Q: What does DFT-PBE give for L10 CoPt (space group P4/mmm)?
A: The density of states within about 0.2 eV of the Fermi level is 1.131 states/eV per atom, the mean Fermi velocity is 3.790 10⁵ m/s, the spin polarisation near the Fermi level is -64.52 %, the largest spin moment on one atom is 1.925 μB and the energy relative to the CsCl type structure is -175.1 meV/atom.
Experimentally, it has an ordered moment of 1.7 μB (for Co, on a powder).

Q: What does revPBE give for PbGe (space group F-43m) (+1.5% biaxial strain in the (110) plane)?
A: The density of states within about 0.2 eV of the Fermi level is 0.207 states/eV per atom and the mean Fermi velocity is 7.531 10⁵ m/s.